Calculated properties

## C1b MnPtSn, +2% biaxial strain in the (111) plane
DFT (PBE) results
density of states within about 0.2 eV of the Fermi level: 0.615 states/eV per atom
mean Fermi velocity: 5.128 10⁵ m/s
spin polarisation near the Fermi level: -21.29 %
largest spin moment on one atom: 3.683 μB
experiment: unstrained MnPtSn (cubic half-Heusler, F-43m): ordered moment 3.52 μB (for Mn, 2 K, powder neutron diffraction)

## D023 zirconium trialuminide [I4/mmm], at 4 GPa
DFT (PBE) results
density of states within about 0.2 eV of the Fermi level: 0.261 states/eV per atom

## HfVN2 [P4/mmm]
DFT-LDA results
density of states within about 0.2 eV of the Fermi level: 0.732 states/eV per atom
mean Fermi velocity: 4.391 10⁵ m/s

## orthorhombic MoAl2 [Cmmm]
AM05 results
density of states within about 0.2 eV of the Fermi level: 0.716 states/eV per atom

## cubic AlWMoNi [F-43m]
DFT (PBE) results
density of states within about 0.2 eV of the Fermi level: 0.851 states/eV per atom
mean Fermi velocity: 3.028 10⁵ m/s

## TaW [Cmmm], -1.5% uniaxial strain along [010]
r2SCAN meta-GGA results
density of states within about 0.2 eV of the Fermi level: 0.768 states/eV per atom
mean Fermi velocity: 6.272 10⁵ m/s
energy relative to the unstrained cell: 1.936 meV/atom
uniaxial stress, positive in tension: -2.580 GPa

## tetragonal Fe3Pt2Mn3 [P-4m2]
DFT (PBE) results
remark: not the ground state; doubtful
density of states within about 0.2 eV of the Fermi level: 1.126 states/eV per atom

## orthorhombic RuPd2Co3Si3 [Amm2]
r2SCAN meta-GGA results
density of states within about 0.2 eV of the Fermi level: 0.469 states/eV per atom
spin polarisation near the Fermi level: -18.56 %
largest spin moment on one atom: 1.410 μB

## orthorhombic HfZr2MoN4 [Pmm2]
MS2 results
density of states within about 0.2 eV of the Fermi level: 0.343 states/eV per atom

## cubic GdLaPd4 [F-43m]
DFT-LDA results
remark: doubtful
density of states within about 0.2 eV of the Fermi level: 0.546 states/eV per atom
spin polarisation near the Fermi level: -41.37 %

## hexagonal NbWS2Te2 [P-6m2], +0.75% shear strain between [11-20] and [0001]
r2SCAN+rVV10 results
density of states within about 0.2 eV of the Fermi level: 0.774 states/eV per atom
energy relative to the unstrained cell: 0.067 meV/atom
shear stress: 0.117 GPa

## face-centered cubic platinum
DFT (PBE) results
density of states within about 0.2 eV of the Fermi level: 1.887 states/eV per atom
mean Fermi velocity: 4.028 10⁵ m/s

## CoRu2Si6 [P-3m1]
DFT (PBE) results
density of states within about 0.2 eV of the Fermi level: 0.428 states/eV per atom

## monoclinic PtPd2NiSi4 [Pm], +3% biaxial strain in the (001) plane
DFT (PBE) results
density of states within about 0.2 eV of the Fermi level: 0.254 states/eV per atom

## hexagonal ScTaN2 [P63/mmc], +4.5% shear strain between [0001] and [1-100]
DFT (PBEsol) results
density of states within about 0.2 eV of the Fermi level: 0.019 states/eV per atom
energy relative to the unstrained cell: 13.76 meV/atom
shear stress: 9.248 GPa

## rhombohedral SnBi2P2I2 [R3m], at 3 GPa
DFT-LDA results
density of states within about 0.2 eV of the Fermi level: 0.506 states/eV per atom